Calculated properties

Calculations on Pb2HgO2Cl2(110) (C2/m) (7.3 Å slab) with HSE06 yield a computed smallest direct gap of 4.117 eV. Calculations on Sc6ZnBi2 (P-62m) with mBEEF yield a density of states within about 0.4 eV of the Fermi level of 1.160 states/eV per atom. Calculations on a free-standing 2D crystal of molybdenum ditelluride (P-6m2) (1 layer thick) with HISS yield an electron affinity of 3.78 eV. When MoTe2 (P63/mmc) is measured, the electron affinity is 4.14 eV (film, 5.6 nm, UPS valence edge combined with the Tauc gap). With optB86b-vdW, we obtain for RuIrO4(110) (I41md) (6.7 Å slab) a density of states within about 0.2 eV of the Fermi level of 0.804 states/eV per atom. With SOGGA, we obtain for Nb3VO10 (Pm) a mean electron mass of 1.77 electron masses. With r2SCAN+rVV10, we obtain for As replacing S (site 2 of 2) in Ag2ZnSnS3Te (P1) (1 of 15 replaced) a substitution energy of 1.63 eV. Calculations on a neutral Ru-on-Rh antisite in RuRh2Pt6 (C2/m) (36-atom cell) with r2SCAN+D3(BJ)-ATM+SOC yield a density of states within about 0.4 eV of the Fermi level of 1.342 states/eV per atom. Calculations on As replacing S in CsCu3S2 (P-3m1) (1 of 12 replaced) with r2SCAN (remark: doubtful: the moment doesn't fit the electron count, so bands are partly filled on this k-mesh) yield a computed widest gap near the Fermi level of 1.602 eV and a computed gap between filled and empty levels of 0.000 eV. With r2SCAN, we obtain for Sr replacing K in K2MgSnTe4 (I-42m) (1 of 8 replaced) a computed widest gap near the Fermi level of 1.063 eV and a computed gap between filled and empty levels of 0.000 eV. With r2SCAN+D3(BJ), we obtain for Al3GaS4I4 (Cm) a density of 3.671 g/cm³, a mean distance to the nearest neighbour of 2.348 Å, a lattice constant a of 10.28 Å, a lattice constant b of 7.633 Å, a lattice constant c of 9.067 Å and a β of the conventional cell of 90.22 °. Calculations on Sr2PdAl(11-20) (R3m) (4.4 Å slab) with r2SCAN (remark: doubtful) yield a density of states within about 0.2 eV of the Fermi level of 0.697 states/eV per atom. With PET-MAD-S 1.6 (machine-learned potential), we obtain for Cd8Zn2S2Te5Se3 (C2) an energy of formation of -0.67 eV per atom. With r2SCAN+rVV10, we obtain for S replacing Cl in NbCl2BrI (Immm) (1 of 12 replaced) a net spin moment of the cell of 1 μB and a largest spin moment on one atom of 0.493 μB. With rev-vdW-DF2, we obtain for HfPdAgAl(110) (F-43m) (11.4 Å slab) a computed band gap of 0.00 eV. Calculations on Li replacing Mg (12-fold site) in Mg8YAg4 (C2/m) (1 of 16 replaced) with r2SCAN yield a substitution energy of 0.08 eV. With SevenNet-l3i5 (machine-learned potential), we obtain for a neutral Pd vacancy defect (12-fold site) in Pd6SnSb2 (P-62m) (supercell size: 27 atoms, reference: pure elements) a defect formation energy of 0.77 eV.